brannerite-type CoV2O6
functional: r²SCAN
remark: the magnetic order is undecided
maximum local moment m_max: 2.48 Bohr magnetons
saturation magnetization: 0.00 T
E(lowest non-FM order) − E(FM): 0.0 meV per magnetic atom
lab value: ordered moment = 4.77 μB (for Co, 4 K, neutron powder diffraction), saturation moment per atom = 0.5 μB (powder, in a saturating field, 2 K, SQUID-VSM)

VRu3PtBe3 in R-3m
functional: r²SCAN
maximum local moment m_max: 0.18 Bohr magnetons
saturation magnetization: 0.06 T
absolute spin polarisation at the Fermi level: 14 %
E(lowest non-FM order) − E(FM): 1 meV per magnetic atom

Ca3OsO6 in P21/c
functional: r²SCAN
maximum local moment m_max: 0.89 Bohr magnetons
saturation magnetization: 0.00 T
E(lowest non-FM order) − E(FM): -1 meV per magnetic atom

Li2FeO3 in Fdd2
functional: r²SCAN
maximum local moment m_max: 3.71 Bohr magnetons
saturation magnetization: 0.23 T
E(lowest non-FM order) − E(FM): -71 meV per magnetic atom

Mn3Cr2F12 in R-3
functional: r2SCAN+U
maximum local moment m_max: 4.24 Bohr magnetons
saturation magnetization: 0.00 T
E(lowest non-FM order) − E(FM): -3 meV per magnetic atom

CaMnTeO6 in P6322
functional: r2SCAN+U
maximum local moment m_max: 2.61 Bohr magnetons
saturation magnetization: 0.00 T
E(lowest non-FM order) − E(FM): -1 meV per magnetic atom

LiFeF3 in Cmc21
functional: r²SCAN
maximum local moment m_max: 3.38 Bohr magnetons
saturation magnetization: 0.00 T
E(lowest non-FM order) − E(FM): -18 meV per magnetic atom

CrP2 in Pnnm
functional: r2SCAN+rVV10
maximum local moment m_max: 2.18 Bohr magnetons
saturation magnetization: 0.00 T
E(lowest non-FM order) − E(FM): -127 meV per magnetic atom

CsKNi2F6 in P4/mmm
functional: r2SCAN+U
maximum local moment m_max: 1.74 Bohr magnetons
saturation magnetization: 0.00 T
E(lowest non-FM order) − E(FM): -60 meV per magnetic atom

CsV2HSe2 in P4/mmm
functional: r2SCAN+rVV10
maximum local moment m_max: 1.74 Bohr magnetons
saturation magnetization: 0.00 T
E(lowest non-FM order) − E(FM): -365 meV per magnetic atom

Fe2WO6 in I4/mmm
functional: PBE
maximum local moment m_max: 3.17 Bohr magnetons
saturation magnetization: 0.00 T
E(lowest non-FM order) − E(FM): -581 meV per magnetic atom

K3CrAs2 in Ibam
functional: r²SCAN
maximum local moment m_max: 3.17 Bohr magnetons
saturation magnetization: 0.18 T
absolute spin polarisation at the Fermi level: 100 %
E(lowest non-FM order) − E(FM): 5 meV per magnetic atom

Na2OsTaO6 in C2/m
functional: r²SCAN
maximum local moment m_max: 1.21 Bohr magnetons
saturation magnetization: 0.00 T
absolute spin polarisation at the Fermi level: 0.0 %
E(lowest non-FM order) − E(FM): -175.7 meV per magnetic atom

GdNi12B6 in R-3m
functional: r²SCAN
maximum local moment m_max: 7.05 Bohr magnetons
saturation magnetization: 0.00 T
absolute spin polarisation at the Fermi level: 0.0 %
E(lowest non-FM order) − E(FM): -1 meV per magnetic atom

MnCuAl in I4mm
functional: r²SCAN
maximum local moment m_max: 3.65 Bohr magnetons
saturation magnetization: 0.00 T
absolute spin polarisation at the Fermi level: 0.0 %
E(lowest non-FM order) − E(FM): -23 meV per magnetic atom

BaCrPa2N5 in Immm
functional: r²SCAN
maximum local moment m_max: 2.05 Bohr magnetons
saturation magnetization: 0.00 T
E(lowest non-FM order) − E(FM): -196 meV per magnetic atom

Ti6TlSb in Pm-3
functional: r²SCAN
remark: the magnetic order is undecided
maximum local moment m_max: 0.80 Bohr magnetons
saturation magnetization: 0.54 T
absolute spin polarisation at the Fermi level: 10 %
E(lowest non-FM order) − E(FM): 3 meV per magnetic atom

Sc4Fe2AlSi3 in Cm
functional: r²SCAN
maximum local moment m_max: 1.90 Bohr magnetons
saturation magnetization: 0.00 T
absolute spin polarisation at the Fermi level: 12 %
E(lowest non-FM order) − E(FM): -71.2 meV per magnetic atom

Cu2IO6 in C2/m
functional: r²SCAN
maximum local moment m_max: 0.85 Bohr magnetons
saturation magnetization: 0.32 T
absolute spin polarisation at the Fermi level: 100 %
E(lowest non-FM order) − E(FM): 1 meV per magnetic atom

Li2NiFeO4 in P2/c
functional: r2SCAN+U
maximum local moment m_max: 3.91 Bohr magnetons
saturation magnetization: 0.68 T
E(lowest non-FM order) − E(FM): 5.6 meV per magnetic atom

CuFeCr4S8 in F-43m
functional: PBE
maximum local moment m_max: 3.08 Bohr magnetons
saturation magnetization: 0.34 T
absolute spin polarisation at the Fermi level: 60 %
E(lowest non-FM order) − E(FM): -133 meV per magnetic atom
lab value: ordered moment = 3.06 μB (powder, for Fe, neutron diffraction); Fe0.5Cu0.5Cr2S4 (alloy, F-43m): saturation moment per atom = 0.4571 μB (4 K, SQUID magnetometry)

Sc3Os2Si in Fd-3m
functional: r²SCAN
remark: the magnetic order is undecided
maximum local moment m_max: 0.06 Bohr magnetons
saturation magnetization: 0.06 T
absolute spin polarisation at the Fermi level: 8 %

Ca6Ni7 in R-3m
functional: r²SCAN
remark: the magnetic order is undecided
maximum local moment m_max: 0.30 Bohr magnetons
saturation magnetization: 0.02 T
absolute spin polarisation at the Fermi level: 15 %
E(lowest non-FM order) − E(FM): 0.0 meV per magnetic atom

CsNb2O4 in Pmc21
functional: r²SCAN
maximum local moment m_max: 0.13 Bohr magnetons
saturation magnetization: 0.05 T
absolute spin polarisation at the Fermi level: 68 %

Gd3W2B10 in P2/m
functional: r²SCAN
maximum local moment m_max: 6.99 Bohr magnetons
saturation magnetization: 1.49 T
absolute spin polarisation at the Fermi level: 20 %
E(lowest non-FM order) − E(FM): 2 meV per magnetic atom

AgCrS2 in Fd-3m
functional: r²SCAN
maximum local moment m_max: 2.89 Bohr magnetons
saturation magnetization: 0.51 T
E(lowest non-FM order) − E(FM): 11 meV per magnetic atom
lab value: AgCrS2 (R3m): ordered moment = 2.66 μB (for Cr, 1.5 K, neutron powder diffraction)

VO in P3m1
functional: r2SCAN+U
maximum local moment m_max: 2.18 Bohr magnetons
saturation magnetization: 0.00 T
E(lowest non-FM order) − E(FM): -313.1 meV per magnetic atom

Mn2GeO4 in Pbam
functional: r2SCAN+U
maximum local moment m_max: 4.19 Bohr magnetons
saturation magnetization: 0.00 T
E(lowest non-FM order) − E(FM): -75 meV per magnetic atom

GdSc2B6 in P6/mmm
functional: r²SCAN
maximum local moment m_max: 7.00 Bohr magnetons
saturation magnetization: 0.88 T
absolute spin polarisation at the Fermi level: 12 %
E(lowest non-FM order) − E(FM): 5 meV per magnetic atom

MnNi2Cu in P4/mmm
functional: PBE
maximum local moment m_max: 3.33 Bohr magnetons
saturation magnetization: 1.08 T
absolute spin polarisation at the Fermi level: 46 %
E(lowest non-FM order) − E(FM): 102 meV per magnetic atom

KCrCl3 in C2/c
functional: r2SCAN+U+rVV10
maximum local moment m_max: 3.41 Bohr magnetons
saturation magnetization: 0.00 T
E(lowest non-FM order) − E(FM): -32 meV per magnetic atom

CoS in P63mc
functional: r²SCAN
maximum local moment m_max: 2.18 Bohr magnetons
saturation magnetization: 0.00 T
E(lowest non-FM order) − E(FM): -196 meV per magnetic atom